We ran rigid-ion Morse (force field) on cubic SrTiO$_3$ (-2.4% biaxial strain in the (111) plane) and found that its volume is 12 A^3/atom. As measured, unstrained SrTiO3 (Pm-3m) has a volume of 11.91 Å³/atom (diffraction). We ran EAM (force field) on FePd$_2$Ni$_5$ (I4/mmm) (at 6 GPa) and found that its volume is 12 A^3/atom. When CaCoSb$_2$ (P4/nmm) is calculated with MACE-MPA-0 (machine-learned potential), the volume is 24 A^3/atom. When FePt$_2$Ni (P4/mmm) is calculated with PBEsol, the volume is 13 A^3/atom. When WC-type MoC is calculated with HSE06, the volume is 10 A^3/atom. When Pb$_2$AgCuS$_2$F$_2$ (P$\bar{4}$m2) is calculated with optB88-vdW, the volume is 18 A^3/atom. When Y$_6$CP$_2$S$_3$ (C2/m) is calculated with r²SCAN, the volume is 21 A^3/atom. We ran rev-vdW-DF2 on Pt3ZrTeSe7 (P3m1) (at 2 GPa) and found that its volume is 22 A^3/atom. When Xe (P6$_3$/mmc) (-1.2% biaxial strain in the (0001) plane) is calculated with HSE06+D3, the volume is 71 A^3/atom. We ran OFR2 on Hf4Pt4TlInSb2 (I-4) and found that its volume is 21 A^3/atom. We ran PBEsol on Li$_2$PtBr$_6$ (Fm$\bar{3}$m) and found that its volume is 28 A^3/atom. We ran r2SCAN+D3(BJ)-ATM on CS14 (R-3m) (at 3 GPa) and found that its volume is 22 A^3/atom. In experiments on CS14 (R-3m) at ambient pressure, the volume is 25.30 Å³/atom (diffraction). When Ta$_6$HfRu (Pmmm) is calculated with PBEsol, the volume is 17 A^3/atom. We ran vdW-DF3-opt2 on CsGeO$_6$Br (P312) and found that its volume is 16 A^3/atom. We ran rev-vdW-DF2 on ZrPtS3Se (Pm) and found that its volume is 21 A^3/atom. When Sn$_6$Si$_3$C (I$\bar{4}$m2) is calculated with PET-MAD-S 1.6 (machine-learned potential), the volume is 26 A^3/atom. When NbWSe$_4$ (Pm) is calculated with HSE06+D3(BJ), the volume is 19 A^3/atom. When Sc$_3$In (Pm$\bar{3}$m) is calculated with HSEsol, the volume is 23 A^3/atom. Experimentally, Sc3In (P63/mmc) has a volume of 23.13 Å³/atom (diffraction). We ran MACE-MPA-0 (machine-learned potential) on Ru2Si (Fm-3m) and found that its volume is 15 A^3/atom. When Fe$_2$PtNi$_4$ (Imm2) is calculated with EAM (force field), the volume is 11 A^3/atom. We ran PBEsol on Al$_4$S$_4$SeTe (C2/m) and found that its volume is 24 A^3/atom. When LaLuAl$_2$O$_6$ (Imm2) is calculated with PBEsol, the volume is 10 A^3/atom. We ran PBEsol on WInO4 (Cmmm) (+2% uniaxial strain along [010]) and found that its volume is 12 A^3/atom. We ran r²SCAN on NaSnSb (P6$_3$mc) and found that its volume is 32 A^3/atom.